Simulation summary

Li2AgAuSnS4 (I222) by r2SCAN -> wavenumber of the lowest-lying optical phonon at the Brillouin zone centre (negative if imaginary) -51.53 cm⁻¹, average electronic part of the relative permittivity 5.853, n_avg (long-wavelength limit, mean over directions) 2.419
AlBi₃S₆ (R3m) by TASK -> electron band mass 0.39 m₀
Tl₂VF₄ (I4/mmm), +1.6% isotropic strain within the (001) plane by HSE06 -> theoretical energy gap 1.4 eV
Ta₂Ca₃O₈ (C2/m) by r2SCAN (remark: doubtful: two programs disagree under PBEsol) -> hole effective mass (harmonic mean over directions) 2.475 m₀
scheelite-type MoCaO₄ (I4₁/a) by r2SCAN (remark: without LO-TO splitting) -> highest-frequency Γ mode without LO–TO splitting 895 cm⁻¹ [experiment: highest zone-centre phonon = 879 cm⁻¹ (spontaneous Raman)]
isoferroplatinum (Pt₃Fe), -1.6% isotropic strain within the (001) plane by WC (remark: not the ground state) -> net spin moment 1.1 μ_B/atom [experiment: unstrained Pt3Fe (disordered, Fm-3m): saturation moment per atom = 1 μB (disordered by plastic deformation, 24.9 at.% Fe)]
LuTeH (P-6m2) by PET-OMat-S (machine-learned potential) -> VRH shear modulus G 60.14 GPa, E_Hill 145.7 GPa, elastic stiffness c11 145.2 GPa, elastic stiffness c12 44.60 GPa, elastic stiffness c13 49.87 GPa, elastic stiffness c33 184.3 GPa
Al₂RhRu₂Nb (P4mm) by PET-OMat-S (machine-learned potential) -> VRH shear modulus G 84.22 GPa, E_Hill 221.2 GPa, elastic stiffness c11 275.1 GPa, elastic stiffness c12 136.9 GPa, elastic stiffness c13 162.1 GPa, elastic stiffness c33 315.4 GPa
Ti₂La₂GeO₉ (C2/m) by r2SCAN (remark: doubtful) -> electron band mass 2.40 m₀
B19 IrW (Pmma), +0.8% isotropic strain within the (001) plane by HSE06 -> theoretical energy gap 0.0 eV
GaInZn₃Se₆ (R3m) by r2SCAN -> density 5.372 g/cm3, average nearest-neighbor distance ⟨d_NN⟩ 2.458 angstrom, a 3.991 angstrom, length of lattice vector c 57.44 angstrom, mean first-shell distance ⟨R⟩ for the Se site 2.588 angstrom
VInCaF₆ (P312) by r²SCANh -> largest on-site spin moment 1.658 Bohr magnetons
MnSrCs₂Br₆ (Fm-3m) by PBEsol -> largest on-site spin moment 4.458 Bohr magnetons
HfPbK₂Te₄ (P2/m), under an applied pressure of 0.5 GPa by r2SCAN -> theoretical E_g (direct) 0.677 eV
ordered MoSi₀.₅Ge₁.₅ (C2) by MACE-MPA-0 (machine-learned potential) -> VRH shear modulus G 103.5 GPa, E_Hill 260.4 GPa, Voigt-Reuss-Hill Poisson ratio ν_VRH 0.258, longitudinal wave speed c_L in a polycrystal 6.257 km/s, v_t (polycrystal) 3.572 km/s, Debye characteristic temperature from elastic data 479.8 K
VCa₂O₃ (C2/m) by HSE06 -> mean atomic volume 12 A^3/atom
Pt₅Rh (C2/m), under uniaxial strain of +3.6% in the [100] direction, other dimensions fixed by SevenNet-0 (machine-learned potential) (remark: without LO-TO splitting) -> highest-frequency Γ mode without LO–TO splitting 144 cm⁻¹
Zn₂HgMgS₄ (R3m), -2.4% isotropic strain within the (0001) plane by PET-MAD-S 1.6+D3(BJ) (machine-learned potential) -> E_strained − E_unstrained 9.150 meV per atom, direction-averaged in-plane stress σ_ip (positive for tension) -2.898 GPa
Ga₅N₂P₂As (R3m) by MACE-MPA-0 (machine-learned potential) -> E_form -0.2 eV per atom
In2Ga2AsSb3 (Pmm2), -1% biaxial strain in the (100) plane by rev-vdW-DF2 -> mean atomic volume 31 A^3/atom
Sr3CaPb2Sn2O12 (P1) by r2SCAN -> mean Ca–neighbor distance (8 nearest neighbors) 2.593 angstrom
Al₄S₄TeSe (Imm2) by r2SCAN -> mean atomic volume 25 A^3/atom
AgC₂N₃ (Pnma), +1% isotropic strain within the (001) plane by r2SCAN -> a 16.20 angstrom, lattice constant b 3.576 angstrom, length of lattice vector c 6.139 angstrom, density 3.248 g/cm3, average nearest-neighbor distance ⟨d_NN⟩ 1.338 angstrom, distance from carbon to the closest atom in its first coordination shell 1.167 angstrom [experiment: AgC2N3 (Pnma): a = 16.133, b = 3.612, c = 5.983 Å (diffraction, on the paper's own axes)]
PdSrBaO₂Se (I4/mmm) by HSE06 -> E_form -1.8 eV per atom